DFT results

- At2HLu (P6_3/mmc): HSE06+D3 atomic volume 27.9 A^3/atom
- Pt2S3Se3Ti (P3m1): optB86b-vdW atomic volume 20.0 A^3/atom
- AgF (silver monofluoride) (P6_3/mmc), under biaxial strain of +1.2% in the (0001) plane: DFT-LDA (remark: doubtful: it relaxed to a cell whose proportions differ from the given one's by over 8%) atomic volume 12.9 A^3/atom; vs lab value: unstrained AgF (Fm-3m): volume 14.89 Å³/atom (diffraction)
- AlCaGaSe4 (Cmcm): DFT-LDA atomic volume 25.1 A^3/atom